Calculated properties

formula & symmetry & case & expt. & method & remark & result \\
\hline
In3GaTe4 & P3m1 & -2% biaxial strain in the (0001) plane & - & TASK & - & conduction-band effective mass 0.44 m_e \\
LaRu2Ge2 & I4/mmm & - & - & PBE & - & c-axis resistivity–mean free path product 9.938 10⁻¹⁶ Ω m² \\
monoclinic BaSr$_3$Ni$_4$F$_{16}$ & Cm & - & - & PBE+U & - & unit-cell edge length a 18.47 Å; lattice constant b 4.063 Å; lattice constant c 11.47 Å; cell angle beta (conventional cell) 127.2 deg \\
orthorhombic Sr$_2$Zr$_2$Se$_3$Te$_3$ & Amm2 & - & - & r2SCAN+rVV10 & doubtful: it includes the strain energy of another functional's geometry & ΔE$_f$ -1.5 eV per atom \\
cubic NiCoAl & F$\bar{4}$3m & (001)-plane biaxial strain: -1.5% & - & PBEsol & - & density of states within about 0.2 eV of the Fermi energy 1.562 states/eV per atom; Fermi velocity averaged over the Fermi surface 1.641 10⁵ m/s; near-E$_F$ spin polarization -65.65 %; largest local magnetic moment (spin contribution) 0.698 Bohr magnetons \\
orthorhombic La$_3$Sn$_7$ & Cmmm & - & - & PBE+D3(BJ) & doubtful: it includes the strain energy of another functional's geometry & ΔE$_f$ -0.7 eV per atom \\
orthorhombic PtAgPb & Imma & - & - & LDA & doubtful & avg. NN distance r$_{NN}$ 2.822 Å; lattice constant b 5.549 Å; lattice constant c 7.488 Å \\
Cu3Au-type PaIr$_3$ & - & (001)-plane biaxial strain: -1.2% & unstrained PaIr3 (Pm-3m): volume = 16.57 Å³/atom (diffraction) & PBEsol & - & mean atomic volume 16 Å3/atom \\
tetragonal LiAgO & P$\bar{4}$2m & - & - & SevenNet-0 (machine-learned potential) & - & elastic stiffness c44 3.80 GPa \\
cubic HfSc$_3$N$_4$ & Pm$\bar{3}$m & -1.5% strain applied along the [001] axis & - & WC & - & calculated energy gap 0.0 eV \\
rock-salt mercury sulfide & - & initial symmetry R3m & HgS (F-43m): volume = 25.05 Å³/atom (diffraction) & rev-vdW-DF2 & - & mean atomic volume 21 Å3/atom \\
YSc3GaN5 & R3m & - & - & r2SCAN & - & directionally averaged hole effective mass (harmonic mean) 0.583 m_e \\
orthorhombic GaAlNAs & Pmm2 & - & - & PET-MAD-S 1.6 (machine-learned potential) & - & ΔE$_f$ -0.5 eV per atom \\
VPtSe2Te2 & P2/m & cell parameters taken from TaPtSe2Te2 & - & vdW-DF2 & - & net spin moment 0.2 Bohr magnetons per atom \\
LaLuAl2O6 & R32 & - & - & PBE & - & calculated energy gap 4.8 eV \\
trigonal EuMg$_2$Sb$_2$ & P$\bar{3}$m1 & keeping the CaMg$_2$Sb$_2$ lattice & - & WC & doubtful & density of states within about 0.2 eV of the Fermi energy 0.356 states/eV per atom; near-E$_F$ spin polarization 89.09 % \\
monoclinic ZrCu$_3$O$_4$ & P2/m & at 1.5 gigapascals & - & PBEsol & - & net spin moment 0.1 Bohr magnetons per atom \\
rhombohedral Tm$_2$V$_3$Mn$_2$Ga$_{12}$ & R$\bar{3}$m & - & - & PBE & 4f levels left out & calculated E$_g$ sampled on the k-grid (possibly larger than the full-zone gap, set to 0 when less than 0.1 eV) 0.00 eV \\
Mo$_3$Se$_2$S$_4$ & - & 2D sheet & - & r2SCAN & doubtful: it includes the strain energy of another functional's geometry & ΔE$_f$ -0.9 eV per atom \\
orthorhombic GeTaCSn & Pmm2 & - & - & optB88-vdW & - & ΔE$_f$ 0.6 eV per atom \\
monoclinic HfCl$_3$ (hafnium trichloride) & C2/m & - & - & rev-vdW-DF2 & - & electronic DOS g(E$_F$) 0.725 states/eV per atom; energy difference ΔE with respect to the P$\bar{3}$1m phase -9.59 meV atom⁻¹ \\
monoclinic Sc$_2$AlN$_3$ & Cm & - & - & MACE-MPA-0 (machine-learned potential) & - & minimum optical phonon frequency ω$_{min}$ at the Γ point (imaginary modes negative) 132.6 1/cm \\
Sn5GeSi10 & P2 & +2% biaxial strain in the (100) plane, other dimensions held & - & r2SCAN & - & avg. NN distance r$_{NN}$ 2.494 Å; min. Sn–1NN distance 2.599 Å; longest Sn–X distance (X = first-shell neighbor) 2.753 Å \\
monoclinic ordered Sn$_{0.5}$Si$_{0.5}$O$_2$ & P2$_1$ & (001) biaxial strain, ε$_∥$ = +3%, ε$_⊥$ = 0 & - & HSE06@PBE & - & calculated energy gap 4.9 eV \\